Mg5S3Se2 (space group Cm)
functional: DD-PBE0
calculated band gap Eg: 4.5 eV

Nb3WS8 (space group R-3m)
functional: rVV10
volume per atom: 20 Å3/atom

Mg2ScAg (space group P4mm)
functional: r2SCAN
electron-phonon resistivity at 300 K: 16 μΩ·cm

KMg4SbBi2 (space group P4/mmm), uniaxial [001] strain of +1.6%
functional: PBEsol+D3(BJ)
remark: without LO-TO splitting
ω_max(Γ): 275 cm⁻¹

LuFCl2 (space group C2/c)
functional: PET-OMat-S (machine-learned potential)
volume per atom: 20 Å3/atom

rhombohedral lanthanum iron oxide (space group R-3c), uniaxial [0001] strain of -3%
functional: PBEsol+SOC
electronic DOS in a window of about ±0.2 eV centered on the Fermi energy: 0.640 states/eV per atom
largest on-site spin moment: 3.007 Bohr magnetons
magnitude of the largest atomic orbital magnetic moment: 0.060 Bohr magnetons
experiment: unstrained LaFeO3 (orthorhombic perovskite, Pnma): ordered moment 4.6 μB (for Fe)

MgAs2 (space group I4122)
functional: HSE06
calculated Eg (direct): 1.516 eV

Co4NiPd3Si4 (space group I-42m)
functional: PBEsol
net magnetization: 0.1 μB per atom

SnWS4 (space group R3m)
functional: r²SCANh+SOC
calculated band gap Eg: 0.6 eV

ScSb2Se2S2Br (space group C2/m)
functional: r2SCAN
D_calc: 4.707 g/cm^3
mean NN distance: 2.692 angstrom
a-axis length: 12.78 angstrom
lattice parameter b: 3.812 angstrom
c lattice constant: 9.713 angstrom
conventional unit cell angle β: 118.3 °

Rb2Sc2F4Br3Cl (space group I4mm), -4.5% biaxial strain parallel to (001)
functional: MACE-MPA-0 (machine-learned potential)
volume per atom: 24 Å3/atom

4H-germanium, +3.6% biaxial strain parallel to (11-20)
functional: optPBE-vdW
frequency of the lowest Γ-point optical mode (negative values denote imaginary frequencies): 46.16 cm⁻¹